crystal; symmetry; system; method; remark; result; measured
Li2Be2PAs; P4mm; -; GGA-PBEsol; -; "hole mass (harmonic mean over directions) 0.315 m_e; shear modulus (Hill average) 40.89 GPa; Young's modulus (Hill average) 100.1 GPa; elastic constant C11 168.8 GPa; elastic constant C12 6.49 GPa"; -
Ag2CdSiSeTe3; Cm; -3.6% biaxial strain in the (100) plane; PET-OMat-S (machine-learned potential); -; "energy relative to the unstrained cell 16.61 meV/atom; mean in-plane stress, positive in tension -2.321 GPa"; -
Co3Ag2Ru3; P3m1; -; PET-OMat-S (machine-learned potential); not the ground state; "shear modulus (Hill average) 71.48 GPa; Young's modulus (Hill average) 188.9 GPa; elastic constant C11 333.2 GPa; elastic constant C12 143.0 GPa; elastic constant C13 93.38 GPa; elastic constant C33 275.6 GPa"; -
TiPt5; Cmmm; -; GGA-PBEsol; -; "density of states within about 0.2 eV of the Fermi level 0.811 states/eV per atom; shear modulus (Hill average) 105.2 GPa; Young's modulus (Hill average) 279.2 GPa; Poisson's ratio (Hill average) 0.328; longitudinal speed of sound in a polycrystal 4.643 km/s; transverse speed of sound in a polycrystal 2.351 km/s"; -
TaSi; Immm; -; AM05; -; volume 16.0 Å³/atom; -
Sc3NiIn2; P4/mmm; -; GGA-PBEsol; -; lowest optical phonon at the zone centre (negative if imaginary) 73.62 cm⁻¹; -
CaGeTe2; P4/mmm; -; vdW-DF3-opt2; -; volume 29.2 Å³/atom; -
Fe2NiRu5; I4/mmm; -; PET-OMat-S (machine-learned potential); -; "elastic constant C44 178.3 GPa; Poisson's ratio (Hill average) 0.207; longitudinal speed of sound in a polycrystal 5.762 km/s; transverse speed of sound in a polycrystal 3.504 km/s; elastic Debye temperature 494.5 K"; -
Sn2Ge3S2Te3; Cm; -; r²SCAN; -; lowest optical phonon at the zone centre (negative if imaginary) 33.95 cm⁻¹; -
SnPb2ZnSeTe3; Pm; -; r²SCAN; -; "hole mass (harmonic mean over directions) 0.207 m_e; highest zone-centre vibration of the computed cell 153.2 cm⁻¹; energy of mixing from Pb3ZnSeTe3 and Sn3ZnSeTe3 in the Amm2 structure -1.088 meV/atom"; -
BaTaO3; P4/mmm; -; GGA-PBEsol; -; volume 13.5 Å³/atom; -
In4Al2PN5; P3m1; -; r²SCAN; -; formation energy -0.34 eV/atom; -
Ga2S3 (gallium(III) sulfide); Pbcn; -; r²SCAN; without LO-TO splitting; highest zone-center phonon frequency 399 cm-1; Ga2S3 (Cc): highest zone-centre phonon 407 cm⁻¹ (powder, Raman scattering)
NbPtSi; Pnma; on the lattice of HfPtSi; GGA-PBEsol; -; density of states within about 0.4 eV of the Fermi level 0.599 states/eV per atom; -
WO3; P-421m; -1.5% biaxial strain in the (001) plane; B3LYP; -; calculated band gap 2.53 eV; unstrained WO3 (P21/c): band gap 2.7 eV
Sc4Al3N7; R-3m; -; r²SCAN; -; hole mass (harmonic mean over directions) 0.460 m_e; -